How well do first-principles methods describe BaMn2O3 (Immm)?

Volume. Calculations give 14.2 Å³/atom with r²SCAN+U, 14.09 Å³/atom with HSE06, 13.78 Å³/atom with r²SCAN+rVV10, 13.33 Å³/atom with PBEsol, 14.07 Å³/atom with PBE, 14.21 Å³/atom with the RPA on the volume (on r²SCAN's orbitals) and 13.96 Å³/atom with r2SCAN. Experiment gives 14.23 Å³/atom (diffraction).

Néel temperature. Calculations give 130 K with r²SCAN+U fit to orders, Monte Carlo. Measurements give 184 K (from the heat capacity, on a single crystal).